{"compound": "orthorhombic GeSb2Se2Te2", "space_group": "Imm2", "method": "DFT (PBE)", "ΔEf [eV/atom]": -0.10}
{"compound": "HfGeO4", "space_group": "C2/m", "method": "DFT (PBE)", "remark": "doubtful: it includes the strain energy of another functional's geometry", "ΔEf [eV/atom]": -2.52}
{"compound": "rhombohedral CuGe4Se3Te2", "space_group": "R3m", "method": "DFT (PBEsol)", "ΔEf [eV/atom]": -0.13}
{"compound": "monoclinic CoPtLiF6", "space_group": "Cc", "method": "PBE+U", "ΔEf [eV/atom]": -2.14}
{"compound": "rhombohedral SnCu4As10", "space_group": "R3m", "method": "DFT (PBE)", "ΔEf [eV/atom]": 0.04}
{"compound": "tetragonal HfAl2PbO6", "space_group": "P4/mmm", "method": "r²SCAN+rVV10", "ΔEf [eV/atom]": -2.81}
{"compound": "orthorhombic Pb3SSe2", "space_group": "Immm", "method": "DFT (PBEsol)", "ΔEf [eV/atom]": -0.54}
{"compound": "CuAu-ordered AlGaN2", "method": "SevenNet-0+D3(BJ) (machine-learned potential)", "ΔEf [eV/atom]": -1.08}
{"compound": "LuSc2AlN4", "space_group": "I-4m2", "method": "AM05", "ΔEf [eV/atom]": -1.82}
{"compound": "hexagonal zirconium nitride", "space_group": "P6_3/mmc", "system": "initially P63/mmc", "method": "optB86b-vdW", "ΔEf [eV/atom]": -1.94, "measured": "ZrN (rock-salt, Fm-3m): formation enthalpy = -88 kcal/mol (298 K)"}
{"compound": "monoclinic ZrSiN2O", "space_group": "Cm", "method": "DFT (PBE)", "ΔEf [eV/atom]": -1.72}
{"compound": "trigonal GePb2C2Sn", "space_group": "P3m1", "method": "DFT (PBEsol)", "remark": "doubtful: it includes the strain energy of another functional's geometry", "ΔEf [eV/atom]": 1.04}
{"compound": "trigonal SnMgO2", "space_group": "P3m1", "method": "DFT (PBEsol)", "ΔEf [eV/atom]": -1.80}
{"compound": "hexagonal rhenium ditelluride", "space_group": "P6_3/mmc", "method": "DFT (LDA)", "ΔEf [eV/atom]": 0.18}
{"compound": "trigonal TiZrHfO6", "space_group": "P3m1", "method": "vdW-DF-cx", "remark": "doubtful: it includes the strain energy of another functional's geometry", "ΔEf [eV/atom]": -3.48}
{"compound": "monoclinic Ni3Pd2Co3", "space_group": "Pm", "method": "MACE-MPA-0 (machine-learned potential)", "ΔEf [eV/atom]": 0.08}
{"compound": "rhombohedral GaNaSeTe", "space_group": "R3m", "method": "PET-OMat-S (machine-learned potential)", "remark": "doubtful: it includes the strain energy of another functional's geometry", "ΔEf [eV/atom]": -0.19}
{"compound": "rhombohedral InBAsSb", "space_group": "R3m", "method": "DFT (PBE)", "ΔEf [eV/atom]": 0.16}
{"compound": "tetragonal RbCsF2", "space_group": "P4/mmm", "method": "SevenNet-l3i5+D3(BJ) (machine-learned potential)", "ΔEf [eV/atom]": -2.68}
{"compound": "tetragonal Al2NiCo", "space_group": "P4/mmm", "method": "DFT (PBE)", "ΔEf [eV/atom]": -0.63}
{"compound": "tetragonal Nb3SrBa2O9", "space_group": "P4/mmm", "method": "DFT (r2SCAN)", "remark": "doubtful: it includes the strain energy of another functional's geometry", "ΔEf [eV/atom]": -3.12}
{"compound": "wurtzite indium phosphide", "method": "DFT (PBEsol)", "ΔEf [eV/atom]": -0.22, "measured": "InP (F-43m): formation enthalpy = -75 kJ/mol (298 K, thermochemical tables)"}
{"compound": "rhombohedral NiNb", "space_group": "R-3m", "method": "DFT (LDA)", "ΔEf [eV/atom]": 0.16, "measured": "NiNb (phase not stated): formation enthalpy = -45.2 kJ/mol"}
{"compound": "Hg8S2Se3Te3", "space_group": "Pm", "method": "DFT (LDA)", "remark": "doubtful: it includes the strain energy of another functional's geometry", "ΔEf [eV/atom]": -0.10}
{"compound": "trigonal cadmium phosphide", "space_group": "P-3m1", "method": "DFT (r2SCAN)", "ΔEf [eV/atom]": -0.04, "measured": "Cd3P2 (P42/nmc): formation enthalpy = -27.4 kcal/mol (298 K)"}
{"compound": "orthorhombic MoTaC2", "space_group": "Pmm2", "method": "DFT (PBE)", "remark": "doubtful: it includes the strain energy of another functional's geometry", "ΔEf [eV/atom]": -0.20}
{"compound": "orthorhombic AlGa2NAs2", "space_group": "Imm2", "method": "MACE-MPA-0+D3(BJ) (machine-learned potential)", "remark": "doubtful: it relaxed to a cell whose proportions differ from the given one's by over 8%", "ΔEf [eV/atom]": -0.36}
{"compound": "orthorhombic TaHf2IrO8", "space_group": "Cmm2", "method": "DFT (LDA)", "ΔEf [eV/atom]": -3.04}
{"compound": "InGa3P4", "space_group": "P-4m2", "method": "DFT (PBE)", "remark": "doubtful: it includes the strain energy of another functional's geometry", "ΔEf [eV/atom]": -0.36}
{"compound": "SnHfS2Se2", "system": "two-dimensional (2D) nanosheet", "method": "DFT (r2SCAN)", "ΔEf [eV/atom]": -1.02}
{"compound": "monoclinic PdRuSi2", "space_group": "P2_1", "method": "PET-OMat-S (machine-learned potential)", "ΔEf [eV/atom]": -0.56}
{"compound": "hexagonal In3Cr2Hf3", "space_group": "P6_3/mcm", "method": "DFT (PBE)", "ΔEf [eV/atom]": 0.08}